formula; space group; theory; total (electronic + ionic) dielectric constant; experimental value
tetragonal Li₂MnSnSe₄; I-4, no. 82; r²SCAN, with HSE06's ε∞; 8; -
monoclinic SrMo₅O₈; P2₁/c, no. 14; HSE06; 19; -
orthorhombic MgVO₃; Cmcm, no. 63; r²SCAN, with HSE06's ε∞; 6; -
MgGeO3; R3c; r²SCANh; 12; MgGeO3 (Pbca): static permittivity 6.8 (polycrystal, microwave dielectric measurement)
orthorhombic Ca₃FeGe₂O₈; Pmc2₁, no. 26; r²SCAN+U, with HSE06's ε∞; 9; -
rhombohedral ScAsO₃; R3m, no. 160; r2SCAN; 9; -
triclinic Ag₂HgGeSe₃S; P1, no. 1; r²SCANh; 14; -
orthorhombic Mg₂GeO₄; Cmc2₁, no. 36; r²SCAN0; 17; -
wolframite NiWO₄; -; HSE06; 15; static permittivity 12.4 (powder, microwave Hakki-Coleman resonator)
tetragonal Al₂SiSe; I-42d, no. 122; r²SCANh; 11; -
tetragonal YVO₄; I4₁/amd, no. 141; r²SCANh; 11; static permittivity 11.03 (polycrystal, microwave TE01δ resonator)
trigonal MgZn₇O₈; P3m1, no. 156; r²SCAN+rVV10; 8; -
cubic Sb₂O₃; -; r²SCANh; 8; static permittivity 12.8 (senarmontite, at about 2 MHz)
Gd2Mo4O15; P-1; r²SCAN+U, with HSE06's ε∞; 12; -
tetragonal Al₂SnTe; I-42d, no. 122; HSEsol; 13; -
defect chalcopyrite ZnGa₂Te₄; I-4, no. 82; r2SCAN; 12; -
chalcopyrite AgAlS₂; -; r²SCANh; 7; -
cubic VCoGe; F-43m, no. 216; r2SCAN; 40; -
NiAs-type BaO; -; r²SCAN0; 20; BaO (Fm-3m): static permittivity 34 (298 K)
monoclinic Ba₂Cu₂O₃; C2/m, no. 12; r²SCANh; 10; -
PbAl2O4; Ama2; HSE06; 16; -
monoclinic Ag₂Ga₂Te₃S; C2, no. 5; HSEsol; 11; -
tetragonal GaMoO₄; I4₁md, no. 109; r²SCAN, with HSE06's ε∞; 26; -
orthorhombic Cr₅O₁₂; Pbcn, no. 60; r²SCAN+U, with HSE06's ε∞; 8; -
Ga2SiSe; I-42d; r²SCANh; 14; -
Ca3FeSi2O8; Pmc21; r²SCAN+U, with HSE06's ε∞; 9; -
tetragonal Zn₂SnSe₄; I-42m, no. 121; r2SCAN; 10; -
kotoite-type Mn₃(BO₃)₂; -; r²SCAN+U, with HSE06's ε∞; 10; -
orthorhombic CsErHgSe₃; Cmcm, no. 63; HSEsol; 13; -
orthorhombic Sr₂Al₂O₅; Pbca, no. 61; HSE06; 10; -
CuHgMn2O6; C2/m; r²SCAN+U, with HSE06's ε∞; 9; -
Mg2SeS; P-4m2; HSE06; 7; -